Q: What does hybrid DFT (HSE06) give for Ca4GeO6 (space group R-3c, #167)?
A: The theoretical Eg is 5.3 eV.

Task: estimate the hybrid DFT (HSE06) result for ZrPdSn (space group F-43m, #216).
Answer: theoretical Eg 0.7 eV

Task: estimate the DD-r2SCANH with spin-orbit coupling result for BiAl2S4 (space group P4/nnc).
Answer: theoretical Eg 2.8 eV

Q: What does DFT (r2SCAN) give for Cu3Nb2O8 (space group P-1, #2)?
A: The theoretical Eg is 1.1 eV.
In the lab, Cu3Nb2O8 (P-1) shows a band gap of 2.5 eV (film, 145 nm, 295 K, UV-vis absorption edge).

Task: estimate the rev-vdW-DF2 result for hexagonal Bi2Ge2Te5.
Answer: theoretical Eg 0.5 eV

Q: What does DFT-PBEsol give for Cr2C (space group P-31m, #162)?
A: The theoretical Eg is 0.0 eV.

Task: estimate the hybrid DFT (HSE06) result for AgCuHgSnTe4 (space group I-4, #82) (remark: without spin-orbit coupling).
Answer: theoretical Eg 0.3 eV

Task: estimate the r2SCAN+rVV10 result for CuHg2BSe4 (space group I-4, #82).
Answer: theoretical Eg 0.1 eV

Task: estimate the hybrid DFT (HSE06) result for stannite-type CuZn2GaSe4.
Answer: theoretical Eg 1.8 eV

Q: What does hybrid DFT (HSE06) give for Nd6TaO12 (space group P-1) (remark: 4f levels left out)?
A: The theoretical Eg is 1.7 eV.

Task: estimate the hybrid DFT (HSE06) result for Cd2Ge7O16 (space group P-4b2, #117).
Answer: theoretical Eg 4.3 eV

Q: What does DFT (r2SCAN) give for Pt3ZnB (space group R-3m)?
A: The theoretical Eg is 0.0 eV.

Q: What does r2SCAN+rVV10 give for In4Se3 (space group Pnnm, #58)?
A: The theoretical Eg is 0.4 eV.
Experimentally, it has a band gap of 0.64 eV (orthorhombic, direct).

Q: What does DFT (r2SCAN) give for ThFe4Co (space group P-6m2, #187)?
A: The theoretical Eg is 0.0 eV.

Q: What does hybrid DFT (HSE06) give for zircon-type ZrSiO4?
A: The theoretical Eg is 6.5 eV.
As measured, ZrSiO4 (I41/amd) has a band gap of 7.1 eV (estimate from synchrotron-excited luminescence spectra).

Q: What does r2SCAN+rVV10 give for Sr3Bi2O (space group Cmcm, #63)?
A: The theoretical Eg is 0.0 eV.

Task: estimate the hybrid DFT (HSE06) result for AgAsS2 (space group R-3, #148).
Answer: theoretical Eg 2.2 eV
Measurements on AgAsS2 (phase not stated) find a band gap of 2.08 eV (295 K, indirect, polarization perpendicular to crystal axis, indirect absorption edge).

Task: estimate the hybrid DFT (HSE06) result for Ti3Sn2O10 (space group Cmm2).
Answer: theoretical Eg 3.4 eV

Q: What does hybrid DFT (HSE06) give for ScSeS (space group P-1, #2)?
A: The theoretical Eg is 1.8 eV.

Task: estimate the DFT (r2SCAN) result for CrTaO4 (space group I41md, #109).
Answer: theoretical Eg 2.2 eV
In the lab, CrTaO4 (alloy, P42/mnm) shows a band gap of 2.82 eV (UV-vis diffuse reflectance).

Task: estimate the hybrid DFT (HSE06) result for CdAl4As4Se (space group R3m).
Answer: theoretical Eg 2.2 eV

Task: estimate the DD-r2SCANH with spin-orbit coupling result for La2Ti2O7 pyrochlore.
Answer: theoretical Eg 4.8 eV
When La2Ti2O7 (monoclinic perovskite, P21) is measured, the band gap is 3.8 eV.

Task: estimate the r2SCAN+rVV10 result for Sr4CdTl3 (space group I4/mmm, #139).
Answer: theoretical Eg 0.0 eV

Q: What does DD-RSH-CAM with spin-orbit coupling give for AgMgGaSe3 (space group Cm, #8)?
A: The theoretical Eg is 1.9 eV.

Task: estimate the hybrid DFT (HSE06) result for InS (space group P63/mmc, #194).
Answer: theoretical Eg 1.5 eV
As measured, InS (orthorhombic, Pnnm) has a band gap of 1.9 eV.

Q: What does DD-RSH-CAM with spin-orbit coupling give for AgZn2InSe4 (space group I-42m, #121)?
A: The theoretical Eg is 1.9 eV.

Task: estimate the DD-RSH-CAM result for Al3BN4 (space group Cm, #8).
Answer: theoretical Eg 6.0 eV

Task: estimate the r2SCAN+rVV10 result for Ca2HgZnSe4 (space group I-42m, #121).
Answer: theoretical Eg 1.5 eV

Q: What does hybrid DFT (HSE06) give for scheelite-type YVO4 (space group I41/a, #88)?
A: The theoretical Eg is 4.4 eV.
When YVO4 (I41/amd) is measured, the band gap is 3.8 eV.

Task: estimate the hybrid DFT (HSE06) result for Sc2TiO5 (space group Cmcm, #63).
Answer: theoretical Eg 5.0 eV

Q: What does DFT (r2SCAN) give for AgZnInTe3 (space group Cm, #8)?
A: The theoretical Eg is 0.6 eV.

Q: What does hybrid DFT (HSE06) give for Ba2PrAlSe5 (space group Cmc21, #36) (remark: 4f levels left out)?
A: The theoretical Eg is 2.3 eV.